Ti₂AgCu (P4mm) by LDA => formation energy per atom -0.11 eV per atom
InCu2 (P6/mmm) by PBEsol => D_calc 9.145 g/cm3, mean nearest-neighbour distance 2.571 Å, unit-cell parameter a 4.269 Å, unit-cell edge length c 2.783 Å, mean distance between the indium site and the 12 closest atoms 2.823 Å
InS (P6₃/mmc) by MS2 => calculated smallest direct gap 1.145 eV; vs lab value: InS (orthorhombic, Pnnm): smallest direct gap 2.58 eV (single crystal, 10 K, optical absorption)
β-Si₃N₄ (P6₃/m), -3% uniaxial strain along [1-100], other dimensions held by PBEsol+D3(BJ) => electron effective mass m* 0.49 m_e; vs lab value: Si3N4 (amorphous): electron mass 0.5 m_e (film, approximate value)
Hf₂ZrTiS₈ (P-42m) by PBEsol (remark: doubtful) => direction-averaged hole mass m_h (harmonic mean) 0.792 m_e
Sn₂S₃Se (Pm) by r2SCAN+rVV10 (remark: doubtful) => electron effective mass m* 0.49 m_e
Ta₃Nb₂C₅ (R-3m), +2% uniaxial strain along [11-20] by LAK => DOS within ~0.2 eV of E_F 0.318 states/eV per atom
Al3PAs2 (Imm2), on the lattice of Ga3PAs2 by r²SCAN => mean nearest-neighbour distance 2.395 Å, mean distance between the aluminum site and the 4 closest atoms 2.422 Å
ZnIn2Te4 (I-4) by LDA => calculated band gap E_g 0.77 eV; vs lab value: band gap 1.4 eV (roughly, a direct gap, at an unstated temperature, by optical absorption)
TaAs (I4₁md) by PBE => volume per atom 17.8 Å³/atom
KCrF3 (Pm-3m), at 4 GPa by PBEsol => unit-cell parameter a 4.060 Å, D_calc 3.673 g/cm3, mean nearest-neighbour distance 2.198 Å, min. F–1NN distance 2.030 Å, longest F bond length in the first coordination shell 2.030 Å, volumetric strain -4.501 %
SnSi₃Ge₄ (Amm2), +1.2% biaxial strain in the (010) plane by PBE => strain-induced change in total energy 3.035 meV per atom, mean in-plane normal stress in the tension-positive convention 1.705 GPa
K2MoO4 (Fd-3m) by r²SCAN (remark: doubtful) => electron effective mass m* 4.50 m_e
WMoCo₆ (P-6m2), -0.5% biaxial strain in the (0001) plane by LDA => DOS within ~0.2 eV of E_F 0.988 states/eV per atom, spin polarization around the Fermi energy 0.34 %, largest on-site spin moment 0.161 Bohr magnetons
Pt3PdSi4 (Pm), +2% biaxial strain in the (010) plane by PBEsol => unit-cell parameter a 5.686 Å, b lattice parameter 3.482 Å, unit-cell edge length c 6.077 Å, D_calc 11.10 g/cm3, mean nearest-neighbour distance 2.439 Å, min. Pd–1NN distance 2.445 Å
TaWMo2Se8 (Pmm2) by GFN1-xTB (tight binding) => DOS within ~0.4 eV of E_F 0.295 states/eV per atom, VRH shear modulus G 27.51 GPa, Hill Young's modulus E_H 69.88 GPa, ν_VRH 0.270
AlB₃N₂P₂ (Cm) by rev-vdW-DF2 => direction-averaged hole mass m_h (harmonic mean) 0.451 m_e
In₄GaAlN₆ (P3m1) by PET-MAD-S 1.6 (machine-learned potential) => frequency of the lowest Γ-point optical mode (negative values denote imaginary frequencies) 52.34 cm^-1
HgZn₇S₆Se₂ (Cm) by Stillinger-Weber (force field) => compression modulus 83 GPa
21R-SiC, +0.75% uniaxial strain along [0001] by PBEsol => unit-cell parameter a 3.079 Å, unit-cell edge length c 53.29 Å, D_calc 3.196 g/cm3, mean nearest-neighbour distance 1.888 Å, min. C–1NN distance 1.887 Å, longest C bond length in the first coordination shell 1.905 Å; vs lab value: unstrained SiC (21R, R3m): a = 3.073, c = 52.78 Å (300 K); unstrained SiC (6H, P63mc): density 3.21 g/cm³ (calculated from cell, X-ray)
Janus SnSSe (P3m1), +0.8% biaxial strain in the (0001) plane by PBEsol => calculated band gap E_g 0.60 eV; vs lab value: SnSSe (alloy, P-3m1): band gap 1.59 eV (nanostructure, diffuse reflectance)
ZrPtS₄ (P2/m), +1.5% biaxial strain in the (100) plane, other dimensions held by r2SCAN+D3(BJ) => direction-averaged hole mass m_h (harmonic mean) 0.699 m_e, strain-induced change in total energy 4.384 meV per atom, mean in-plane normal stress in the tension-positive convention 2.319 GPa
Zn₂SSe (I2₁2₁2₁) by PBEsol => formation energy per atom -0.73 eV per atom
LiAg₂Bi (Fm-3m) by PBEsol => D_calc 9.102 g/cm3, mean nearest-neighbour distance 2.946 Å, unit-cell parameter a 6.804 Å, mean distance between the bismuth site and the 8 closest atoms 2.946 Å
Ta₃Co₈Al (C2/m), at 1.5 GPa by PBE => volume per atom 12.2 Å³/atom
TaMo₃S₇Te (Cm), -1.5% biaxial strain in the (100) plane by vdW-DF-cx (remark: doubtful) => DOS within ~0.4 eV of E_F 0.280 states/eV per atom
CuO (P4₂/mmc), at 6 GPa by PBE => DOS within ~0.2 eV of E_F 0.555 states/eV per atom, mean magnitude of the group velocity on the Fermi surface 2.993 10⁵ m/s
LiGaCl₄ (C2/m), +3% uniaxial strain along [010] by PBE+D3(BJ) => longest Ga bond length in the first coordination shell 2.485 Å, mean lateral strain ε_lat -0.696 %
M'-YTaO₄, -0.8% biaxial strain in the (001) plane by PBE => longest Ta bond length in the first coordination shell 2.221 Å, lattice strain Δd/d_0 of the (001) planes 0.527 %
cubic GeTe (Fm-3m), -1.5% biaxial strain in the (001) plane by PBEsol => mean in-plane normal stress in the tension-positive convention -2.749 GPa
Nb₃WO₈ (Immm), -0.5% uniaxial strain along [010] by PBEsol => volume per atom 11.5 Å³/atom
B₂NP (R3m), +1.6% biaxial strain in the (11-20) plane, other dimensions held by PBEsol => mean nearest-neighbour distance 1.697 Å, min. P–1NN distance 1.860 Å, longest P bond length in the first coordination shell 1.994 Å